Computed values

| Formula | Space group | Case | Functional | Remark | Result | expt. |
|---|---|---|---|---|---|---|
| ZrAuAl | P63/mmc | - | PET-OMAD-S (machine-learned potential) | - | lowest Γ-point phonon frequency excluding acoustic modes (imaginary reported as negative) -56.80 1/cm | - |
| PdCuZn2 | P4/mmm | - | PET-OMAD-S (machine-learned potential) | doubtful: it relaxed to a cell whose proportions differ from the given one's by over 8% | elastic constant C44 88.01 GPa; Poisson's ratio (Hill) 0.400 | - |
| RhPdZnGa | Cmm2 | - | optPBE-vdW | - | D(E) averaged from about 0.4 eV below to about 0.4 eV above EF 0.372 states/eV per atom | - |
| LaRhP | I41md, No. 109 | -2.4% axial strain in the [110] direction | r2SCAN meta-GGA | - | calculated Eg 0.0 eV | unstrained LaRhP (I41md): band gap 0 eV (a metal, no gap) |
| AlN | Fm-3m | +2.4% biaxial strain in the (001) plane | DFT (PBEsol) | - | mean atomic volume 9 A^3/atom | unstrained AlN (P63mc): volume 10.43 Å³/atom (diffraction) |
| SnPt3S8 | C2/m | - | PET-MAD-S 1.6+D3(BJ) (machine-learned potential) | - | formation energy from the elements -0.6 eV/atom | - |
| Ba2VO4 | I4/mmm, No. 139 | +3% biaxial strain parallel to (100) | vdW-DF2 | - | D(E) averaged from about 0.2 eV below to about 0.2 eV above EF 0.471 states/eV per atom; degree of spin polarisation around EF 96.17 %; highest spin moment of any atom 0.916 Bohr magnetons | - |
| TiNbAl4 | Amm2, No. 38 | - | DFT-LDA | - | D(E) averaged from about 0.2 eV below to about 0.2 eV above EF 0.412 states/eV per atom | - |